Calculated properties

ZnCdGe2P4 (space group I-4), In at the Cd position, 1 in 4
functional: AM05
calculated widest gap near the Fermi level: 0.965 eV
calculated gap between filled and empty levels: 0.000 eV

Na6ZnSe2S2 (space group Cmc21)
functional: r2SCAN
mean electron mass: 0.27 m_e

In2PSb (space group R3m), Cd at the In position (next to 1 P and 3 Sb), 12.5% Cd
functional: r2SCAN
density of states within about 0.4 eV of the Fermi level: 0.163 states/eV per atom

SnO2 (space group P3121), (0001) facet, 10.4 Å film
functional: PBE
remark: doubtful: it includes the strain energy of another functional's geometry
surface energy: 0.66 J/m2

CoWP (space group Pnma)
functional: LDA
density of states within about 0.4 eV of the Fermi level: 0.608 states/eV per atom

GaAlN2 (space group R3m)
functional: PET-MAD-S 1.6 (machine-learned potential)
energy of formation: -1.15 eV/atom

marcasite-type OsP2 (space group Pnnm)
functional: r2SCAN
volume: 14.8 Å³/atom
measured: volume 14.64 Å³/atom (diffraction)

Hf2SnS6, neutral vacant Hf site in a sheet, 27-atom cell, from the pure elements
functional: r2SCAN
remark: doubtful: it includes the strain energy of another functional's geometry
defect formation energy: 7.93 eV

Ge6SiC (space group P3m1), B at the Ge position (site 3 of 6), 1 in 24
functional: rev-vdW-DF2
remark: doubtful: it includes the strain energy of another functional's geometry
substitution energy: 0.25 eV

SnSiO4 (space group Pmn21)
functional: PBE
volume: 10.2 Å³/atom

B1 AlN, (110) facet, 7.2 Å film
functional: PBE
calculated band gap: 0.69 eV
measured: bulk AlN (wurtzite, P63mc): band gap 6.02 eV (298 K)

TiPtSi2, thin (010)-oriented layer, about 13 Å thick (on the ordered crystal's own axes)
functional: PBE
calculated band gap: 0.00 eV

Zr8C3N5 (space group Cm), Si at the C position (site 2 of 3), 1 in 9
functional: PW91
remark: doubtful: it includes the strain energy of another functional's geometry
substitution energy: 3.37 eV

IrCuAl2 (space group P4/mmm), (110) facet, 10.5 Å film
functional: PBEsol
mean distance to the nearest neighbour: 2.527 Å
distance between the film's outermost nuclei: 8.758 Å
shortest distance between two atoms: 2.464 Å

WMoN2 (space group P3m1), (11-20) facet, 5.6 Å film
functional: PBE
remark: doubtful: it includes the strain energy of another functional's geometry
surface energy: 2.40 J/m2

CdSnO3 (space group C2/m), (100) facet, 17.4 Å film
functional: HSE06@PBE
electron affinity: 6.07 eV

TaNbSi2C4 (space group P3m1)
functional: PBEsol
lattice constant a: 3.186 Å
lattice constant c: 11.05 Å

Mg2HgZn2Te5 (space group Cm), neutral interstitial Mg, 30-atom cell, from the pure elements
functional: PET-OMat-S (machine-learned potential)
defect formation energy: 0.52 eV

NbMoCr2N2 (space group P4mm), (110) facet, 4.2 Å film
functional: PET-OMat-S (machine-learned potential)
surface energy: 1.58 J/m2

rock-salt InP, (001) facet, 5.5 Å film
functional: LDA
calculated band gap: 0.00 eV
measured: bulk InP (phase not stated): band gap 1.4 eV (at 0 or 4 K)

Co4HfZrSi4 (space group Cmmm)
functional: PBEsol
volume: 13.1 Å³/atom

InTe (space group P-6m2), 2D sheet, 2 layers
functional: SevenNet-0+D3(BJ) (machine-learned potential)
cleavage energy: 0.34 J/m2

HfZrSe2Te2 (space group P2/m)
functional: SevenNet-0 (machine-learned potential)
remark: doubtful: it includes the strain energy of another functional's geometry
energy of formation: -1.07 eV/atom

γ-LiAlO2, (001) facet, 14.1 Å film
functional: PBEsol
mean distance to the nearest neighbour: 1.776 Å
distance between the film's outermost nuclei: 12.69 Å
shortest distance between two atoms: 1.668 Å